crystal, space group, case, method, remark, calculated bandgap energy [eV], observed
Ti₂PbSrO₆, I4mm, cell parameters taken from BaSrTi₂O₆, r²SCAN, -, 2.37, Pb0.5Sr0.5TiO3 (alloy): optical gap = 3.55 eV (film)
InSb₃Te₆, Cm, shear strain of +1.8% between the [001] and [010] directions, PBE+D3(BJ), -, 0.00, -
antimony oxysulfide, -, "free-standing 2D crystal, uniaxially strained in-plane by +4.8%, normal to a shortest lattice vector, remaining dimensions unchanged", LDA, -, 1.91, -
K₄Sb₂O₅, Amm2, uniaxial strain ε = -3.6% along [001], PBE, -, 0.00, -
Ta₂HfCaO₈, P2, uniaxial strain ε = -0.8% along [001], HSE06@PBE, -, 5.98, -
Pd8PI, P-4, -1% uniaxial strain along [110], PBEsol, -, 0.00, -
VTiO₃, R3c, -, r²SCAN, -, 0.49, -
AlInN₂, P3m1, uniaxial strain ε = +1% along [0001], PBE, -, 0.81, "Al0.5In0.5N (alloy, wurtzite, P63mc): optical gap = 2.56 eV (film, sputtered on sapphire, degenerate n-type 10^20-10^21 cm-3, Burstein-Moss shifted)"
CdNiY₂Mg, Cmmm, cell parameters taken from MgY₂NiCu, revPBE, -, 0.00, -
Bi2PbHfO6, R-3, at 3 GPa, PBE0, -, 2.96, -
Pb₂Si₃CGe₄, R3m, pressure: 3 GPa, PBEsol, -, 0.00, -
GaAl, P4/mmm, pressure: 8 GPa, PBEsol, -, 0.00, -
Si₃GeSn₂, Imm2, uniaxial strain ε = +1.6% along [001], PBEsol, -, 0.00, -
TiZr₂GeO₈, Cm, pressure: 20 GPa, LAK, -, 4.08, -
CuPt-ordered GaInSb₂, -, uniaxial strain ε = -1% along [11-20], HSE06+SOC, "doubtful: the step to a band edge, which was taken from another method's bands, may not hold here", 0.00, "unstrained Ga0.5In0.5Sb (alloy, F-43m): band gap = 0.43 eV"
BiAgO₂, Pmc2₁, +1% biaxial strain parallel to (001), PBE, -, 0.84, -
Ta₂EuO₆, P4/mmm, -0.8% biaxial strain parallel to (001), PBE, -, 0.00, -
ZnMoCs₂F₆, Fm-3m, -, r²SCAN, -, 0.00, -
rock-salt LaN, Fm-3m, "+2.4% uniaxial strain along [001], other dimensions held", PBEsol, -, 0.00, -
In2Ga6TeSe7, P3m1, -, PBE+D3(BJ), -, 0.40, -
lonsdaleite silicon, -, uniaxial strain ε = +1% along [1-100], PBE0, -, 1.64, "unstrained Si (4-layer polytype, P63/mmc): band gap = 1.2 eV (optical transmission)"
SnZrSrPbO₆, P4/mmm, pressure: 5 GPa, HSE06@PBE, -, 4.01, -
rock-salt BaTe, Fm-3m, +1.2% uniaxial strain along [001], PBEsol, -, 1.43, -
Sn₈CuPd, C222, uniaxial strain ε = +1.2% along [100], PBE+SOC, -, 0.00, -